Formula & Space group & Case & Functional & Remark & Result & observed \\
\hline
Ti$_2$VC$_2$N (110) surface & I4mm, no. 107 & thickness t = 8.4 Å & DFT (PBEsol) & - & WF 3.7 eV & - \\
ZrNiGe2 & Pmn21 & - & DFT (PBE) & - & cell parameter a 3.944 Å; unit-cell edge length b 6.080 Å; lattice parameter c 5.505 Å; mass per unit volume 7.427 g/cm3; mean nearest-neighbour distance 2.505 Å; shortest interatomic distance 2.430 Å & - \\
K$_2$O$_6$BrCl & R3m, no. 160 & - & DFT (PBEsol) & doubtful: two programs disagree under PBEsol & directionally averaged hole effective mass (harmonic mean) 1.978 m_e & - \\
Ta2WMo2 & Fmmm & (010) surface, 9.1 Å film & DFT (PBE) & doubtful: it includes the strain energy of another functional's geometry & surface energy σ 2.7 J/m^2 & - \\
Pb$_2$ZrTiO$_6$ & P4mm, no. 99 & - & DFT (LDA) & doubtful: it includes the strain energy of another functional's geometry & heat of formation -2.7 eV atom⁻¹ & - \\
Ga$_2$AlP$_3$ & P3m1, no. 156 & - & HSE03 & - & calculated max. energy gap near E$_F$ 2.010 eV; calculated ε(lowest unoccupied) − ε(highest occupied) 2.010 eV & - \\
Hf$_2$ZrSe$_6$ & C2/m, no. 12 & atomically thin sheet, 1 monolayer & PBE+D3(BJ) & - & electron affinity 5.0 eV & - \\
alpha-quartz SiO2 & P3121 & - & DFT (PBEsol) & - & average volume per atom 13 A^3/atom & volume = 12.55 Å³/atom (diffraction) \\
perovskite KNiF$_3$ & - & - & hybrid DFT (HSE06) & not the ground state & calculated ε(lowest unoccupied) − ε(highest occupied) 5.244 eV; maximum atom-resolved spin moment 1.828 μ_B & ordered moment = 2.2 μB (perovskite, for Ni) \\
In$_3$Sn & Cm, no. 8 & - & DFT (PBEsol) & - & heat of formation 0.1 eV atom⁻¹ & - \\
CoFe & R$\bar{3}$m, no. 166 & neutral Fe vacancy, Fe-rich case, periodic cell with 32 atoms & DFT (PBE) & - & defect formation energy 1.6 eV & - \\
Zr$_2$As$_3$P & Pm, no. 6 & - & DFT (PBE) & - & heat of formation -0.9 eV atom⁻¹ & - \\
CoAuSi$_2$ & Pmn2$_1$, no. 31 & Cu substituting for Au, x_Cu = 25% & DFT (PBE) & doubtful: the average over energy may be far from the value at the Fermi level itself, and can even change the other way & electronic DOS in a window of about ±0.4 eV centered on the Fermi energy 0.321 states/eV per atom & - \\
NbMoSe4 & P-6m2 & V substituting for Mo, 1 in 4 & SevenNet-l3i5 (machine-learned potential) & doubtful: it includes the strain energy of another functional's geometry & ΔE$_{sub}$ -0.2 eV & - \\
Al3Ga3As2Sb4 & C222 & - & DFT (LDA) & - & mass per unit volume 4.927 g/cm3; mean nearest-neighbour distance 2.545 Å; cell parameter a 5.929 Å; unit-cell edge length b 17.77 Å; lattice parameter c 5.929 Å; average distance from Ga to its 4 nearest neighbors 2.563 Å & - \\
Al8P4Sb3As & R3m & - & DFT (PBEsol) & - & heat of formation -0.3 eV atom⁻¹ & - \\
MnZnS$_2$ (11$\bar{2}$0) surface & P3m1, no. 156 & thickness t = 7.7 Å & DFT (r2SCAN) & not the ground state & magnetic moment per atom 1.2 Bohr magnetons per atom & - \\
orthorhombic CsPbBr$_3$ (010) surface & - & thickness t = 9.1 Å & DFT (PBEsol) & - & mean nearest-neighbour distance 2.959 Å; slab thickness between the outermost nuclei 7.077 Å; shortest interatomic distance 2.762 Å & - \\
ZrN & P6$_3$/mmc, no. 194 & - & DFT (PBEsol) & - & electronic DOS in a window of about ±0.4 eV centered on the Fermi energy 0.261 states/eV per atom & - \\
As$_2$Se$_2$S & - & atomically thin sheet & revTPSS & - & IP 5.4 eV & - \\
Pt2Si3 & P63/mmc & - & DFT (PBE) & - & electronic DOS in a window of about ±0.4 eV centered on the Fermi energy 0.278 states/eV per atom & - \\
ZnTlGaO$_4$ (11$\bar{2}$0) surface & R3m, no. 160 & thickness t = 8.5 Å & DFT (PBEsol) & - & surface energy σ 0.9 J/m^2 & - \\
Mo$_4$S$_4$SeTe$_3$ & P3m1, no. 156 & - & rev-vdW-DF2 & - & cell parameter a 3.320 Å; lattice parameter c 26.12 Å & - \\
RuIrCo & P3m1 & neutral Ir vacancy, 27-atom cell & DFT (r2SCAN) & doubtful & total spin magnetic moment of the cell 18.73 μ_B & - \\
NiSi$_3$P$_4$ & Fmm2, no. 42 & As substituting for Si (site 2 of 2), doped at 1 in 12, biaxially strained by +0.75% in the (110) plane & MACE-MPA-0 (machine-learned potential) & - & ΔE$_{sub}$ 1.1 eV & - \\
In$_4$Sb$_3$As & P$\bar{4}$3m, no. 215 & neutral In vacancy, 32-atom supercell, elemental reference states & DFT (LDA) & doubtful: it includes the strain energy of another functional's geometry & defect formation energy 3.2 eV & - \\
α-SnSe & Pnma, no. 62 & atomically thin sheet, thickness of 4 layers & rev-vdW-DF2 & doubtful & cleaving energy 0.5 J/m^2 & - \\
Ga2AsBi & R3m & (11-20) surface, 4.2 Å film & vdW-DF-cx & doubtful: it includes the strain energy of another functional's geometry & surface energy σ 0.4 J/m^2 & - \\
SrCu$_2$Sb$_2$ (100) surface & P4/nmm, no. 129 & thickness t = 11.3 Å & DFT (PBEsol) & - & calculated energy gap 0.0 eV & bulk SrCu2Sb2 (P4/nmm): band gap = 0 eV (a metal, no gap) \\
HfZrCN (11$\bar{2}$0) surface & P3m1, no. 156 & thickness t = 8.0 Å & PET-MAD-S 1.6 (machine-learned potential) & - & surface energy σ 3.0 J/m^2 & - \\
Mo (001) surface & Im$\bar{3}$m, no. 229 & thickness t = 7.9 Å & DFT (LDA) & - & electronic DOS in a window of about ±0.2 eV centered on the Fermi energy 1.420 states/eV per atom & - \\
SiGe$_5$ (100) surface & I$\bar{4}$m2, no. 119 & H-terminated 4.0 Å slab & HSE06@PBE & - & calculated energy gap 2.7 eV & - \\